Ba3Lu4O9 (R3, No. 146) (strained +2.25% in shear between [1-100] and [0001]) was studied in HSE06, where its calculated smallest direct gap equals 4.999 eV. Experiment gives unstrained Ba3Lu4O9 (R3) a band gap of 5.64 eV (powder, diffuse reflectance).
Within RS-DDH, GaBrI2 (Cm, No. 8) is found to have a calculated smallest direct gap of 3.657 eV.
Within HSE06, ordered MgSe0.25Te0.75 (R3m, No. 160) (-2.4% (0001) biaxial strain) is found to have a calculated smallest direct gap of 2.747 eV.
Within HSE06, Au2SiS3 (Cmc2_1, No. 36) (at the lattice parameters of Ag2SiS3) is found to have a calculated smallest direct gap of 2.336 eV.